DFT results

mTASK gives rock-salt lead sulphide a calculated widest DOS gap near the Fermi level EF of 1.632 eV and a calculated energy gap between occupied and unoccupied states of 1.632 eV. When PbS (Fm-3m) is measured, the band gap is 0.4 eV (298 K).

HISS gives a neutral sulfur-on-silver antisite defect (S_Ag) in AgCsMgS2 [Cmme, #67] (30 atoms per supercell) a calculated widest DOS gap near the Fermi level EF of 2.364 eV, a calculated energy gap between occupied and unoccupied states of 1.370 eV, a net spin magnetization integrated over the cell of 1 μ_B and a largest local spin magnetic moment μ_spin of 0.374 μ_B.

HSE06 predicts that a neutral Ar interstitial in CsAlTe3 [P21/c] (40-atom cell) has a calculated widest DOS gap near the Fermi level EF of 2.075 eV and a calculated energy gap between occupied and unoccupied states of 2.075 eV.

HSE06 gives substitutional selenium on the sulfur site (Se_S) (site 4 of 4) in Cd3S2Te [Cm, #8] (1/12 substitution) a calculated widest DOS gap near the Fermi level EF of 1.467 eV and a calculated energy gap between occupied and unoccupied states of 1.467 eV.

r2SCAN gives substitutional rhodium on the tin site (Rh_Sn) in Ca2SnO4 (dicalcium stannate) [Pbam, #55] (1/4 substitution) (remark: doubtful) a calculated widest DOS gap near the Fermi level EF of 1.244 eV. As measured, undoped Ca2SnO4 (Pbam) has a band gap of 5.05 eV.

HSE06 gives Re substituting for Zn in ilmenite-type ZnTiO3 [R-3] (1 in 8) a calculated widest DOS gap near the Fermi level EF of 1.825 eV, a net spin magnetization integrated over the cell of 1 μ_B and a largest local spin magnetic moment μ_spin of 1.254 μ_B. When undoped ZnTiO3 (R-3) is measured, the band gap is 3.1 eV.

HSE06 predicts that substitutional oxygen on the fluorine site (O_F) in YSeF (yttrium selenide fluoride) [P4/nmm, #129] (1/16 substitution) has a calculated widest DOS gap near the Fermi level EF of 1.895 eV and a calculated energy gap between occupied and unoccupied states of 0.000 eV.

HSE06 gives substitutional rhenium on the tantalum site (Re_Ta) (site 2 of 2) in O11SrTa2V2 [Cm, #8] (1/4 substitution) a calculated widest DOS gap near the Fermi level EF of 1.775 eV, a calculated energy gap between occupied and unoccupied states of 0.000 eV, a net spin magnetization integrated over the cell of 2 μ_B and a largest local spin magnetic moment μ_spin of 1.519 μ_B.

r2SCAN gives substitutional germanium on the gallium site (Ge_Ga) (site 2 of 4) in CdGa4P4S [Cm, #8] (1/12 substitution) a calculated widest DOS gap near the Fermi level EF of 1.534 eV and a calculated energy gap between occupied and unoccupied states of 0.000 eV.

AM05 predicts that substitutional yttrium on the scandium site (Y_Sc) in In3S6Sc [P21/m, #11] (1/4 substitution) has a calculated widest DOS gap near the Fermi level EF of 1.094 eV and a calculated energy gap between occupied and unoccupied states of 1.094 eV.

HSE06 gives a neutral Sn vacancy (site 2 of 2) in MgSnO2 [Fmm2] (36-atom cell) a calculated widest DOS gap near the Fermi level EF of 1.614 eV, a calculated energy gap between occupied and unoccupied states of 1.176 eV, a net spin magnetization integrated over the cell of 2 μ_B and a largest local spin magnetic moment μ_spin of 0.108 μ_B.

r2SCAN+D3(BJ)-ATM predicts that CdZn3S3Se [P3m1] has a calculated widest DOS gap near the Fermi level EF of 1.272 eV and a calculated energy gap between occupied and unoccupied states of 1.272 eV.

PBEsol gives a neutral missing sulfur atom (v_S) in Cd4SSeTe2 [Pmm2, #25] (32 atoms per supercell) a calculated widest DOS gap near the Fermi level EF of 1.082 eV and a calculated energy gap between occupied and unoccupied states of 1.082 eV.

r2SCAN+D3(BJ) gives Si substituting for In in InGaF6 [R-3] (1 in 4) a calculated widest DOS gap near the Fermi level EF of 5.218 eV and a calculated energy gap between occupied and unoccupied states of 0.000 eV.

optB88-vdW predicts that substitutional hafnium on the scandium site (Hf_Sc) (site 1 of 3) in AlIn3N7Sc3 [R3m, #160] (1/9 substitution) has a calculated widest DOS gap near the Fermi level EF of 1.006 eV and a calculated energy gap between occupied and unoccupied states of 0.000 eV.

PBEsol gives Y substituting for Zn in rock-salt ZnO [Fm-3m] (3.7% Y) a calculated widest DOS gap near the Fermi level EF of 0.876 eV and a calculated energy gap between occupied and unoccupied states of 0.000 eV. In experiments on undoped ZnO (P63mc), the band gap is 3.34 eV.

HISS gives a neutral In vacancy (site 1 of 2) in ScInGaN3 [C2] (36-atom cell) a calculated widest DOS gap near the Fermi level EF of 1.934 eV, a calculated energy gap between occupied and unoccupied states of 0.000 eV, a net spin magnetization integrated over the cell of 3 μ_B and a largest local spin magnetic moment μ_spin of 0.663 μ_B.

vdW-DF-C09 gives Cu4Se7Si2TeZn2 [P1, #1] (distant dopant pair) a calculated widest DOS gap near the Fermi level EF of 0.663 eV and a calculated energy gap between occupied and unoccupied states of 0.663 eV.

HSE06 predicts that substitutional gold on the zirconium site (Au_Zr) in BaZrO3 (BZO) [I4/mcm, #140] (1/8 substitution) has a calculated widest DOS gap near the Fermi level EF of 1.162 eV and a calculated energy gap between occupied and unoccupied states of 0.000 eV. In experiments on undoped BaZrO3 (cubic perovskite, Pm-3m), the band gap is 5.3 eV.

r2SCAN0 gives Ta substituting for Ga (4-fold site) in β-Ga2O3 [C2/m] (1 in 16) (remark: doubtful: the cell isn't fully relaxed) a calculated widest DOS gap near the Fermi level EF of 4.460 eV, a calculated energy gap between occupied and unoccupied states of 0.000 eV, a net spin magnetization integrated over the cell of 0.250 μ_B and a largest local spin magnetic moment μ_spin of 0.127 μ_B. In the lab, undoped Ga2O3 (C2/m) shows a band gap of 4.9 eV (direct).

OFR2 gives a neutral sulfur-on-tellurium antisite defect (S_Te) (site 1 of 2) in Ag2Ga2STe3 [C2, #5] (32 atoms per supercell) a calculated widest DOS gap near the Fermi level EF of 0.585 eV and a calculated energy gap between occupied and unoccupied states of 0.585 eV.

LC-ωPBE predicts that substitutional antimony on the arsenic site (Sb_As) in AsI6KNa2 [R3, #146] (1/4 substitution) has a calculated widest DOS gap near the Fermi level EF of 7.662 eV and a calculated energy gap between occupied and unoccupied states of 7.662 eV.

LDA gives a neutral missing tellurium atom (v_Te) (4-fold site) in Ga2Te5 (digallium pentatelluride) [C2/m, #12] (35 atoms per supercell) a calculated widest DOS gap near the Fermi level EF of 0.225 eV and a calculated energy gap between occupied and unoccupied states of 0.000 eV. Measurements on Ga2Te5 (I4/m) find a smallest direct gap of 1.36 eV (film, optical absorption corrected for scattering).

revPBE0 predicts that Pb substituting for Ge in CdIn2GeAs4 [I-42m] (1 in 4) (remark: doubtful) has a calculated widest DOS gap near the Fermi level EF of 0.688 eV and a calculated energy gap between occupied and unoccupied states of 0.688 eV.